compound  symmetry  case  experiment  method  atomic volume [A^3/atom]
Hg3Se2Te  Imm2  -  -  AM05  31.1
10H-ZnS  -  biaxial ε∥ = +0.75%, (11-20) plane  unstrained ZnS (10-layer polytype, P63mc): volume = 19.76 Å³/atom (diffraction)  DFT (LDA)  18.9
Co4HfTaSi4  Cmmm  -  -  DFT-PBEsol  12.7
LiSrCuF6  P312  uniaxial [1-100] strain of +2.25%  -  DFT (r2SCAN)  13.2
Ag2CdGeSeTe3  Cm  -  -  B3PW91  31.1
NaLi3Cl3Br  Pm-3m  -  -  BEEF-vdW  19.7
MgPtAs  F-43m  -  -  hybrid DFT (HSE06)  18.5
Mg2AgInSe4  Cm  -  -  DFT (r2SCAN)  27.1
HfSn3Zr4C2  Fmmm  -  -  DFT (r2SCAN)  19.9
TiHg  P4/mmm  -  volume = 18.29 Å³/atom (diffraction)  DFT-PBEsol  17.9
CdHgS2  P3m1  4/4 superlattice  -  PET-OMAD-S+D3(BJ) (machine-learned potential)  24.3
AuF3  R-3m  -  -  hybrid DFT (HSE06)  17.7
SnCdS2  R-3m  -  -  DFT-PBEsol  21.8
BiNbO4  I41/a  -  BiNbO4 (P-1): volume = 13.55 Å³/atom (diffraction)  r2SCAN+rVV10  13.2
HfSn2S6  P-31m  -  -  r2SCAN+D3(BJ)  23.1
PdAu3  I4/mmm  -  -  DFT-PBEsol  16.3